Calculated properties

When ordered MgSe0.25Te0.75 [R3m] ((0001) in-plane biaxial strain of -2.4%) is calculated with r2SCAN, the ε⊥ (normal to the (0001) plane) is 1.844 %.
We ran optB88-vdW on PtTe [R-3m] (-1.6% biaxial strain in the (0001) plane) and found that its average DOS within approximately ±0.2 eV of the Fermi level is 0.520 states/eV per atom, its average Fermi velocity is 7.000 10⁵ m/s, its strain energy Es is 5.108 meV per atom and its ⟨σ∥⟩ (tension positive) is -2.183 GPa.
We ran HSE06 on ordered Sc2Si0.5Ge0.5S [I-4m2] and found that its wavenumber of the lowest-lying optical phonon at the Brillouin zone centre (negative if imaginary) is 118.5 1/cm.
When AlNbO4 [P2/c] ((100) in-plane biaxial strain of -2%) is calculated with mTASK, the calculated VBM–CBM gap is 4.51 eV.
We ran PET-OMat-S (machine-learned potential) on YZn2Al2 [I4/mmm] and found that its C44 is 56.14 GPa, its Voigt-Reuss-Hill Poisson ratio ν_VRH is 0.268, its isotropic aggregate VP is 5.309 km s⁻¹, its shear sound speed (polycrystalline) is 2.991 km s⁻¹ and its Debye characteristic temperature from elastic data is 374.3 K.
When RuSF [P3m1] is calculated with r²SCAN+rVV10, the volume per atom is 15.2 Å3/atom.
We ran rVV10 on WNbS4 [P-6m2] (remark: without LO-TO splitting) and found that its highest phonon wavenumber at q = 0 (without LO–TO splitting) is 398 1/cm.
When Y5LiS8 [I-4] is calculated with MACE-MPA-0 (machine-learned potential), the C44 is 30.49 GPa, the frequency of the highest optical mode at Γ in the computed cell is 306.4 1/cm, the Voigt-Reuss-Hill Poisson ratio ν_VRH is 0.300, the isotropic aggregate VP is 5.412 km s⁻¹, the shear sound speed (polycrystalline) is 2.892 km s⁻¹ and the Debye characteristic temperature from elastic data is 350.7 K.
We ran r2SCAN on NiAgBi4 [P4/mmm] (remark: without LO-TO splitting) and found that its highest phonon wavenumber at q = 0 (without LO–TO splitting) is 110 1/cm.
We ran PBEsol on ScRhPtIn [I-4m2] and found that its direction-averaged ρλ is 15.37 10⁻¹⁶ Ω m², its basal-plane resistivity scaling figure of merit (ρ0λ) is 52.76 10⁻¹⁶ Ω m², its c-axis resistivity scaling figure of merit (ρ0λ) is 6.360 10⁻¹⁶ Ω m², its Voigt-Reuss-Hill Poisson ratio ν_VRH is 0.318, its isotropic aggregate VP is 4.749 km s⁻¹ and its shear sound speed (polycrystalline) is 2.452 km s⁻¹.
When CaNiC2 [Amm2] is calculated with SG4, the volume per atom is 12.2 Å3/atom.
We ran LDA on PdIn2 [Fm-3m] and found that its volume per atom is 20.6 Å3/atom.
We ran HSE06 on V2W [C2/m] and found that its formation energy is -0.06 eV/atom.
When K2SnSe3 [P-1] is calculated with PBEsol (remark: without LO-TO splitting), the highest phonon wavenumber at q = 0 (without LO–TO splitting) is 261 1/cm.
We ran PET-OMat-S+D3(BJ) (machine-learned potential) on GaAlIn3BAs6 [Cm] and found that its GH is 32.63 GPa, its Young's modulus (Voigt–Reuss–Hill average) is 83.91 GPa, its frequency of the highest optical mode at Γ in the computed cell is 573.3 1/cm, its mixing energy relative to GaAl4BAs6 and GaIn4BAs6 in the Cm structure is -12.96 meV per atom, its Voigt-Reuss-Hill Poisson ratio ν_VRH is 0.286 and its empirically estimated Vickers hardness is 4.927 GPa.
When NaAgLiRhH6 [F-43m] is calculated with PET-OMAD-S (machine-learned potential), the bulk modulus B is 62 GPa.
Measurements on ZnSe (F-43m) find a volume of 22.76 Å³/atom (diffraction). When zinc-blende ZnSe [F-43m] is calculated with PBEsol, the volume per atom is 22.4 Å3/atom.
When TiWS2Se2 [P-3m1] (under 6 GPa pressure) is calculated with r²SCAN+D3(BJ)+SOC, the average DOS within approximately ±0.2 eV of the Fermi level is 0.311 states/eV per atom.
When BaPdZn2Al [Imm2] (under 2 GPa pressure) is calculated with vdW-DF-cx, the average DOS within approximately ±0.2 eV of the Fermi level is 0.508 states/eV per atom.
We ran PET-OMAD-S (machine-learned potential) on IrAsS [Pca21] (remark: without LO-TO splitting) and found that its highest phonon wavenumber at q = 0 (without LO–TO splitting) is 382 1/cm.
We ran HSE06 on KGaS2 [I4/mcm] and found that its calculated VBM–CBM gap is 4.03 eV.
We ran Stillinger-Weber (force field) on Hg8S5Te3 [P3m1] and found that its volume per atom is 27.9 Å3/atom.
We ran PET-OMat-S (machine-learned potential) on ordered CaMgAu2Al0.5Ga0.5 [C222] ((010) in-plane biaxial strain of -3%) and found that its wavenumber of the lowest-lying optical phonon at the Brillouin zone centre (negative if imaginary) is 28.27 1/cm.
In the lab, AgO (I41/a) shows a = 6.833, c = 9.122 Å (diffraction). In the lab, AgO (P21/c) shows a density of 7.5 g/cm³ (298 K). When AgO [I41/a] is calculated with r2SCAN, the cell parameter a is 6.828 Å, the c-axis lattice parameter is 9.225 Å, the D_calc is 7.651 g/cm3 and the average distance from each atom to its closest neighbor is 2.056 Å.
In experiments on Ni3In (P63/mmc), the formation enthalpy is -47.1 kJ/mol, or -0.122 eV per atom (at 298 K). We ran AM05 on Ni3In [I4/mmm] and found that its formation energy is -0.02 eV/atom.
When CdAlSbSe [R3m] is calculated with optB88-vdW, the wavenumber of the lowest-lying optical phonon at the Brillouin zone centre (negative if imaginary) is 42.42 1/cm.
We ran EAM (force field) on MgPt5 [Cmmm] and found that its GH is 50.69 GPa, its Young's modulus (Voigt–Reuss–Hill average) is 141.5 GPa, its Voigt-Reuss-Hill Poisson ratio ν_VRH is 0.396, its isotropic aggregate VP is 4.045 km s⁻¹, its shear sound speed (polycrystalline) is 1.682 km s⁻¹ and its Debye characteristic temperature from elastic data is 227.5 K.
We ran HSE06 on BaNiF6 [R-3m] and found that its formation energy is -2.63 eV/atom.
When TaW2Ga [P4/mmm] is calculated with WC, the volume per atom is 16.0 Å3/atom.
When KIrS2 [P-3m1] is calculated with r2SCAN, the D_calc is 6.032 g/cm3, the average distance from each atom to its closest neighbor is 2.597 Å, the cell parameter a is 3.684 Å, the c-axis lattice parameter is 6.922 Å and the mean distance d_avg of the 3 nearest atoms from the S site is 2.413 Å.
We ran HSE06 on In3B2AsSb4 [R3m] and found that its volume per atom is 26.6 Å3/atom.
We ran HSE06 on chalcopyrite CuAlTe2 ((100) in-plane biaxial strain of -1.5%) (remark: without LO-TO splitting) and found that its highest phonon wavenumber at q = 0 (without LO–TO splitting) is 327 1/cm.